compound	symmetry	case	theory	remark	calculated band-gap energy [eV]	observed
1T-TiSe₂	No. 164	shear strain of +3% between the [11̄00] and [0001] directions	DFT (LDA)	-	0.00	unstrained TiSe2 (1T, normal state (1x1x1), P-3m1): band gap 0.08 eV (300 K, ARPES)
Pd3AgCu2	P4/mmm	-	DFT-HSE06	-	0.00	-
scheelite-type BaWO4	I41/a	-2% biaxial strain in the (001) plane	optB88-vdW	-	4.58	-
MgLaNi₂P₂	No. 164	biaxially strained by -1.5% in the (112̄0) plane	DFT (LDA)	-	0.00	-
Be2AsP7	P1	-	SOGGA11-X	doubtful: the step to a band edge, which was taken from another method's bands, may not hold here	1.85	-
Ge₂Si	No. 164	-	r2SCANh	-	1.09	-
SbF₃	No. 40	-	GW (G0W0@PBEsol)	-	6.84	optical gap 4.3 eV (UV-vis-NIR absorption edge)
L12 FeCu₃	-	-	rVV10	not the ground state	0.00	-